Simulation summary

At the r2SCAN meta-GGA level, TiIrCoGe (titanium iridium cobalt germanide) [I-4m2] (+1% uniaxial strain along [001]) shows a volume of 13.3 Å³/atom.
According to DFT-LDA, alpha-Sr has a shear modulus (Hill average) of 6.53 GPa, a Young's modulus (Hill average) of 16.95 GPa, an elastic constant C11 of 16.67 GPa, an elastic constant C12 of 12.65 GPa, an elastic constant C44 of 13.58 GPa and a Poisson's ratio (Hill average) of 0.298. In the lab, Sr (Fm-3m) shows a shear modulus of 6.03 GPa (α (A1), 298 K), a Young's modulus of 15.69 GPa (fcc), a C11 of 14.7 GPa (single crystal, 298 K), a C12 of 12.04 GPa (from measured phonon spectra), a C44 of 9.9 GPa (from measured phonon spectra) and a Poisson's ratio of 0.28 (fcc, polycrystal).
According to vdW-DF3-opt1, intermetallic YZr<sub>3</sub>Co<sub>6</sub>Al<sub>2</sub> [R3m] has a volume of 14.3 Å³/atom.
According to r2SCAN+D3(BJ), VNO<sub>2</sub>F<sub>6</sub> [Cmmm] (remark: without LO-TO splitting) has a highest zone-center phonon of 2452 cm-1.